With LDA+U, we obtain for triclinic lithium nickel tungsten oxide (Li2NiW2O8) in P-1, #2 (-1.5% biaxial strain parallel to (010), zero out-of-plane strain) a maximum local spin moment of 1.765 Bohr magnetons. When unstrained Li2NiW2O8 (triclinic, P-1) is measured, the ordered moment is 1.8 μB (for Ni, 1.5 K, neutron powder diffraction).
Calculations on tetragonal BaZrO2Se in P4/mmm, #123 with PBE yield a Voigt–Reuss–Hill shear modulus of 59.42 GPa, a VRH Young's modulus of 148.3 GPa, a second-order elastic constant C11 of 223.0 GPa, a second-order elastic constant C12 of 107.2 GPa and a second-order elastic constant C13 of 27.64 GPa.
Calculations on a sheet of CoNiO4 with WC yield a D(E) averaged from about 0.2 eV below to about 0.2 eV above EF of 0.446 states/eV per atom, an electron spin polarization in an energy window around EF of -91.81 % and a maximum local spin moment of 0.755 Bohr magnetons.
Calculations on tetragonal rubidium scandium tantalum oxide (Rb2ScTa2O8) in P4/mmm, #123 (cell parameters taken from Cs2ScTa2O8) with r²SCAN yield a D(E) averaged from about 0.4 eV below to about 0.4 eV above EF of 0.366 states/eV per atom.